{"formula": "CO2* on ScSi(010) (Sc/Si termination, cell with c < a < b)", "xc": "rev-vdW-DF2", "remark": "the program warned about an electronic state", "shortest O–Sc bond length between adsorbate and surface [angstrom]": 2.24, "shortest C–Si bond length between adsorbate and surface [angstrom]": 1.85, "shortest C–Sc bond length between adsorbate and surface [angstrom]": 2.58, "O–C bond length in the adsorbate [angstrom]": 1.37}
{"formula": "PdTiGe", "sg": "P-62m", "xc": "r2SCAN", "a-axis lattice constant [angstrom]": 6.589, "c [angstrom]": 3.721, "observed": "a = 6.603, c = 3.7 Å (X-ray diffraction)"}
{"formula": "gas-phase dissociative electron attachment e⁻ + Ru(allyl)2 → Ru(allyl)⁻ + allyl", "xc": "ωB97M-V//ωB97X-D3(BJ)", "remark": "not checked against measurements; a ground state's spin is unsure; spin-contaminated; lacks the spin-orbit correction", "thermochemical threshold Eth(0 K) [eV]": 2.78}
{"formula": "amorphous In-Ga-Zn oxide (In:Ga:Zn = 1:3:6)", "case": "In atom (neighbours O at 2.07, 2.13, 2.14, 2.16 and 2.18 Å; nearest metal Ga at 3.06 Å; 4.21 Å from the defect) at an O vacancy (charge +1; the missing O was bonded to 1 Ga and 3 Zn; nearest metals Zn at 1.8 Å, Zn at 2.1 Å, Zn at 2.3 Å, Ga at 2.7 Å and Zn at 2.9 Å)", "xc": "LAK on r2SCAN geometries", "remark": "a learned potential made the glass; this form is never the stable one in HSE06", "s-orbital spin population in the atom's PAW sphere [electrons]": 0.001, "atomic p spin population (PAW sphere) [electrons]": -0.001, "nd↑ − nd↓ in the atom's PAW sphere [electrons]": 0.001}
{"formula": "gaseous GaMe2(SH)", "case": "name: dimethyl(sulfanyl)gallium", "xc": "PBE0-D3(BJ)//ωB97X-D3(BJ)", "remark": "not checked against measurements", "VIE [eV]": 9.46, "adiabatic IE [eV]": 8.84, "AEA [eV]": 0.21, "vertical photodetachment energy of the anion [eV]": 1.14}
{"formula": "OH on Ir(111)", "case": "1.03 nm² cell", "xc": "r2SCAN+rVV10//rev-vdW-DF2", "remark": "at best metastable in rev-vdW-DF2; lies above a mixture of thinner and denser layers in rev-vdW-DF2", "E_f per adsorbate at 3.9 nm⁻² (average, referenced to H2O(g) and H2(g)) [eV]": -0.09, "E_f per adsorbate at 9.7 nm⁻² (average, referenced to H2O(g) and H2(g)) [eV]": -0.10}
{"formula": "(0001) generalized stacking fault at a displacement of ½ × 1/3[1-100] in random hcp Ru0.667W0.333", "case": "without segregation", "xc": "RPBE on r2SCAN geometries", "remark": "not checked against measurements", "γ-surface energy [mJ/m²]": 544}
{"formula": "aqueous cleavage of the Si-O bond of Si(OH)3-OSO2OH (a cluster model of SiO2 in sulfuric acid) by OH⁻", "case": "3 further explicit waters, etchant at 1 mol/L, associative path", "xc": "ωB97M-V/SMD//B3LYP-D4", "remark": "this method missed its lab check", "Gibbs free energy barrier at 25 °C (largest rise from the reactants or any preceding minimum) [kJ mol⁻¹]": 39.8, "log10 of the Eyring rate constant per bond (s⁻¹) at 25 °C and 1 M etchant": 5.8}
{"formula": "N on O's site in amorphous InGaZnO4 of low density (4.75 g/cm³)", "case": "mean over sites, Fermi level at the conduction band minimum, against ½N2 and ½O2", "xc": "HSE06 (relaxed in HSE06)", "remark": "a learned potential made the glass; not checked against measurements, and a related check on crystals missed", "formation energy in charge state +1 [eV]": 5.84, "formation energy in charge state 0 [eV]": 4.61, "formation energy in charge state -1 [eV]": 3.85}
{"formula": "the gas-phase oxidative addition Co(CO)3 + HI → CoHI(CO)3", "xc": "ωB97M-V//ωB97X-D3(BJ)", "Eckart tunneling correction factor for the highest transition state at 100 °C": 1, "Eckart tunneling correction factor for the highest transition state at 200 °C": 1, "Eckart tunneling correction factor for the highest transition state at 300 °C": 1, "Eckart tunneling correction factor for the highest transition state at 400 °C": 1}
{"formula": "indium gallium oxide (amorphous, 3 In per 1 Ga)", "case": "In atom (bonded to 6 O; 2.59 Å from the defect) at interstitial H (charge -1; as a hydroxyl; nearest metals Ga at 2.5 Å, Ga at 2.5 Å, In at 2.5 Å, In at 2.6 Å and In at 2.7 Å)", "xc": "r2SCAN", "remark": "such values missed their lab check, which had only other elements; a learned potential made the glass; metals trap two of the electrons, and in HSE06 such forms are almost never as stable as charge +1", "¹¹⁵In nuclear quadrupole coupling constant (C_Q) [MHz]": -198, "EFG asymmetry parameter η": 0.88}
{"formula": "H2 adsorbed on Rh(111) precovered with 9.9 CO per nm²", "case": "1.01 nm² cell", "xc": "rev-vdW-DF2", "remark": "this method missed its lab check on clean surfaces; it may split as it lands", "shift in adsorption energy vs. the clean surface (positive if weaker) [eV]": 0.32}
{"formula": "the gas-phase dissociative electron attachment e⁻ + CF2ClCF2Cl → CF2ClCFCl⁻ (as loosely held pieces) + F", "case": "parent molecule: 1,2-dichlorotetrafluoroethane", "xc": "PBE0-D3(BJ)//ωB97X-D3(BJ)", "remark": "not checked against measurements", "thermochemical threshold Eth(0 K) [eV]": 2.37}
{"formula": "indium zinc oxide (amorphous, 1 In per 1 Zn)", "case": "O atom (of a hydroxyl; neighbours Zn at 2.14 Å (which has 4 O), In at 2.19 Å (5 O), In at 2.23 Å (6 O); H at 1.022 Å; 1.02 Å from the defect) at interstitial H (charge -1; as a hydroxyl; nearest metals Zn at 2.5 Å, In at 2.6 Å, In at 2.7 Å, Zn at 2.8 Å and In at 2.8 Å)", "xc": "LAK ΔSCF on r2SCAN geometries", "remark": "a learned potential made the glass; it may ionize in a larger cell; metals trap two of the electrons, and in HSE06 such forms are almost never as stable as charge +1; includes a lasting rearrangement of the glass; without the cell's charged background, about 0.2 eV higher per unit of positive charge", "core-electron binding energy shift ΔCEBE of O 1s from the O mean in the defect-free film [eV]": 1.02}
{"formula": "monoclinic hafnium oxide", "case": "point defect Ru_Hf", "xc": "HSE06", "nearest-neighbour distance dNN of Ru (neighbour: O), charge +2 [angstrom]": 1.86, "off-centre displacement of the Ru atom at charge +2 [angstrom]": 0.03, "nearest-neighbour distance dNN of Ru (neighbour: O), charge +1 [angstrom]": 1.86, "off-centre displacement of the Ru atom at charge +1 [angstrom]": 0.24, "nearest-neighbour distance dNN of Ru (neighbour: O), charge 0 [angstrom]": 1.93, "off-centre displacement of the Ru atom at charge 0 [angstrom]": 0.22}
{"formula": "loss of a C atom from CHC* to the Al/Co-terminated CoAl(110) surface, leaving CH* + C*", "xc": "rev-vdW-DF2", "remark": "this method missed its lab check", "activation energy from the adsorbed reactant [eV]": 1.55}